Pd2Co2Sr3BaN2 (space group Fmmm, orthorhombic) (+0.5% isotropic strain within the (010) plane) was studied in DFT-r2SCAN (remark: without LO-TO splitting), where its highest Γ-point phonon frequency equals 813 cm-1.
magnesium niobium oxide (Mg3Nb2O8) (space group C2/m, monoclinic) was studied in DFT-r2SCAN, where its lowest zone-center optical phonon frequency (negative if imaginary) equals 124.6 cm-1, its mean high-frequency relative permittivity equals 3.457 and its static refractive index n(0) averaged over directions equals 1.859.
Within DFT-PBEsol, PtAg (space group P-6m2) is found to have a θD from the mean sound velocity of 271.3 K.
Within DFT-HSE06, intermetallic WAl (space group Pmma, orthorhombic) (in the WIr lattice) is found to have a D(E) averaged from about 0.2 eV below to about 0.2 eV above EF of 0.432 states/eV per atom and a mean Fermi velocity ⟨vF⟩ of 6.190 10⁵ m/s.
SrPtF (space group R-3m) was studied in DFT-PBEsol, where its atomic volume equals 20.3 Å3/atom.
ZrSnHfSe5Te (space group Cm, monoclinic) was studied in vdW-DF-cx, where its atomic volume equals 26.6 Å3/atom.
Within DFT-r2SCAN, PtAlSi (space group P4/nmm) is found to have an electron-phonon resistivity at 300 K of 12.4 μΩ·cm.
1T-titanium diselenide (under uniaxial strain of +2.4% in the [1-100] direction) was studied in HSE06+D3(BJ), where its D(E) averaged from about 0.2 eV below to about 0.2 eV above EF equals 0.085 states/eV per atom.
Within DFT-PBEsol, Ir2RhCu (space group P4mm) is found to have a C13 of 214.5 GPa, a C33 of 362.1 GPa, a C44 of 186.4 GPa, an isotropically averaged Drude plasma energy of 6.454 eV, an unscreened plasma energy in the basal plane of 6.785 eV and an intraband plasma frequency ωp (E ∥ c) of 5.734 eV.
strontium palladium aluminum germanide (Sr3PdAl3Ge2) (space group P-62m, hexagonal) was studied in DFT-HSE06, where its theoretical VBM–CBM gap equals 0.00 eV.
Within HSEsol, alpha-cristobalite SiO2 (space group P41212) is found to have a theoretical Eg^dir of 7.384 eV. In experiments on SiO2 (P42/mnm), the optical gap is 8.75 eV (single crystal, 290 K, optical absorption threshold).
copper bismuth sulfide (Cu3BiS4) (space group I-42m, tetragonal) was studied in DFT-PBEsol (remark: without LO-TO splitting), where its highest Γ-point phonon frequency equals 305 cm-1.
Within DFT-r2SCAN, Al2BAs3 (space group P3m1) (-1% uniaxial strain along [0001]) is found to have an average transverse strain of 0.223 %.
Within HSE12s, tantalum aluminum boride (TaAlB4) (space group P6/mmm, hexagonal) (remark: without LO-TO splitting) is found to have a highest Γ-point phonon frequency of 1009 cm-1.
HgZn3OTe3 (space group R3m) was studied in DFT-HSE06, where its theoretical VBM–CBM gap equals 0.00 eV.
Within DFT-PBEsol, Mg3Pt2Au (space group P4/mmm) is found to have a D(E) averaged from about 0.2 eV below to about 0.2 eV above EF of 0.244 states/eV per atom, an isotropic shear modulus μ (Hill approximation) of 51.80 GPa, a Young's modulus (Voigt–Reuss–Hill average) of 135.7 GPa, a C11 of 186.3 GPa, a C12 of 78.57 GPa and a C13 of 101.1 GPa.
α-NaFeO2-type HfSrN2 (space group R-3m, rhombohedral) was studied in DFT-PBEsol, where its bulk modulus equals 170 GPa.
cadmium mercury selenide (Cd3Hg2Se5) (space group R3m, rhombohedral) (+1% isotropic strain within the (10-10) plane) was studied in Stillinger-Weber (force field) (remark: without LO-TO splitting), where its highest Γ-point phonon frequency equals 252 cm-1.
PdCu3 (space group I4/mmm) was studied in DFT-HSE06 (remark: doubtful: it includes the strain energy of another functional's geometry), where its E_form equals -0.15 eV/atom.
lithium barium phosphide (LiBaP) (space group P-6m2, hexagonal) was studied in DFT-r2SCAN (remark: doubtful), where its mean high-frequency relative permittivity equals 7.676 and its static refractive index n(0) averaged over directions equals 2.771.
Within DFT-r2SCAN, lanthanum cobalt nickel selenide (La2CoNiSe6) (space group R-3, rhombohedral) is found to have a mass density of 6.695 g cm⁻³, a mean nearest-neighbour distance of 2.561 Å, an a-axis length of 7.153 Å, a c of 14.60 Å and a mean Se-site bond distance (CN = 2) of 2.468 Å.
B19 PdTi (space group Pmma, orthorhombic) was studied in DFT-r2SCAN, where its lowest zone-center optical phonon frequency (negative if imaginary) equals 77.12 cm-1.
CaMgSe2 (space group Cmcm) was studied in DFT-HSE06, where its mass density equals 3.617 g cm⁻³, its mean nearest-neighbour distance equals 2.647 Å, its a-axis length equals 4.260 Å, its unit-cell parameter b equals 16.58 Å, its c equals 5.780 Å and its average distance from the Se site to the atoms in its nearest-neighbour shell equals 2.849 Å.
Within DFT-PBEsol, MgRhCuZn (space group Pmmm) is found to have an electron-phonon resistivity at 300 K of 8.6 μΩ·cm.